At the CAM-B3LYP level, orthorhombic RbNa2F3 (space group Immm, No. 71) shows a volume of 16.0 Å³/atom.
At the LDA level, tetragonal WIr (space group I41/amd, No. 141) shows a volume of 14.5 Å³/atom. As measured, WIr (Pmma) has a volume of 14.78 Å³/atom (diffraction).
At the HISS level, HfAs (space group P4/nmm) shows a volume of 19.5 Å³/atom.
At the PBEsol level, rhombohedral ordered Mg0.2Zn0.8Se0.4Te0.6 (space group R3m, No. 160) shows a volume of 26.6 Å³/atom.
According to r2SCAN, trigonal InGa4AlN6 (space group P3m1, No. 156) has a volume of 11.9 Å³/atom.
According to PBEsol+D3(BJ), beta-gallium selenide (space group P63/mmc, No. 194) has a volume of 23.0 Å³/atom. Experimentally, it has a volume of 24.24 Å³/atom (diffraction).
At the r2SCAN level, rhombohedral Ti3N2 (space group R3m, No. 160) shows a volume of 11.3 Å³/atom.
At the PBEsol level, cubic Sc3NiAl4 (space group Im-3m, No. 229) shows a volume of 17.3 Å³/atom.
According to r2SCAN, tetragonal calcium fluoride (space group P42/mnm, No. 136) has a volume of 16.0 Å³/atom. In the lab, CaF2 (Fm-3m) shows a volume of 13.59 Å³/atom (298 K, diffraction).
At the PBEsol level, tetragonal Ti3MoSi2 (space group P4/mmm, No. 123) shows a volume of 14.7 Å³/atom.
According to TM, orthorhombic Ru2CuAl (space group Pmmm, No. 47) has a volume of 12.9 Å³/atom.
At the MACE-MPA-0 (machine-learned potential) level, tetragonal Mg2ScPt3 (space group P4/mmm, No. 123) shows a volume of 16.6 Å³/atom.
According to LDA, orthorhombic ordered Cd0.75Zn0.25S (space group Amm2, No. 38) has a volume of 22.2 Å³/atom.
According to PET-OMat-S (machine-learned potential), monoclinic TlHfS2Cl (space group P21/m, No. 11) has a volume of 27.3 Å³/atom.
At the r²SCAN-L level, cubic CuInSn (space group F-43m, No. 216) shows a volume of 21.7 Å³/atom.
At the PBEsol level, diamond-cubic germanium (space group Fd-3m, No. 227) (under 2 GPa pressure) shows a volume of 22.2 Å³/atom. Experimentally, Ge (Fd-3m) at ambient pressure has a volume of 22.63 Å³/atom (diffraction).
At the SCAN level, tetragonal NbRh (space group P4/mmm, No. 123) ((100) in-plane biaxial strain of -0.8%) shows a volume of 15.3 Å³/atom. In experiments on unstrained NbRh (P4/mmm), the volume is 15.38 Å³/atom (diffraction).
At the HSEsol level, rhombohedral ordered SnSi1.5Ge0.5C2 (space group R3m, No. 160) (under 6 GPa pressure) shows a volume of 13.6 Å³/atom.
According to r2SCAN, rhombohedral KSr2InBr6 (space group R3, No. 146) has a volume of 38.9 Å³/atom.
At the MACE-MPA-0+D3(BJ) (machine-learned potential) level, TiSnS4 (space group P-3m1) (+2.25% biaxial strain in the (0001) plane) shows a volume of 21.0 Å³/atom.
According to r2SCAN, monoclinic La2Al2Se (space group C2/m, No. 12) has a volume of 27.0 Å³/atom.
According to LDA, rhombohedral HgAlSbTe (space group R3m, No. 160) has a volume of 30.9 Å³/atom.
According to PBEsol, tetragonal HfNbAg (space group P4/nmm, No. 129) has a volume of 18.3 Å³/atom.
At the PET-OMat-S (machine-learned potential) level, tetragonal ZrSnO4 (space group I-4m2, No. 119) ((001) in-plane biaxial strain of +2.4%) shows a volume of 14.8 Å³/atom.
At the PBEsol level, Ba2Sb2O2Te3 (space group C2/m) shows a volume of 28.4 Å³/atom.
At the r2SCAN level, tetragonal Mg4PdAl (space group I422, No. 97) shows a volume of 19.5 Å³/atom.
According to r2SCAN, Mg2Cd2ZnSe5 (space group Imm2) has a volume of 26.5 Å³/atom.
According to HSE06, trigonal B2Al4AsSb5 (space group P3m1, No. 156) has a volume of 24.4 Å³/atom.
According to PET-MAD-S 1.6 (machine-learned potential), tetragonal CuMgZnAlS4 (space group I-4, No. 82) has a volume of 19.7 Å³/atom.
According to HSE06, trigonal MgZr (space group P-3m1, No. 164) has a volume of 23.5 Å³/atom.
At the LDA level, BiS2 (space group P-1) shows a volume of 25.9 Å³/atom.
According to r²SCAN+SOC, tetragonal TiPt2Cu (space group I4/mmm, No. 139) has a volume of 14.2 Å³/atom.